When rhombohedral Ga1 S1 in #166 is calculated with DFT-LDA, the theoretical smallest direct gap is 1.415 eV. As measured, Ga1 S1 (3-layer polytype, R-3m) has a band gap of 2.55 eV (film, room-temperature photoluminescence).
When RuB2-type OsB<sub>2</sub> (-1% isotropic strain within the (001) plane) is calculated with r²SCAN, the largest Os–ligand distance in the first coordination shell is 2.299 angstrom and the strain perpendicular to the (001) plane is 0.400 %.
We ran HSE on orthorhombic Nb1 O5 V1 in #40 (+1.2% isotropic strain within the (001) plane) and found that its theoretical smallest direct gap is 3.470 eV.
We ran GGA-PBEsol on CuInSn in Ima2 and found that its average volume per atom is 19.6 Å³ per atom.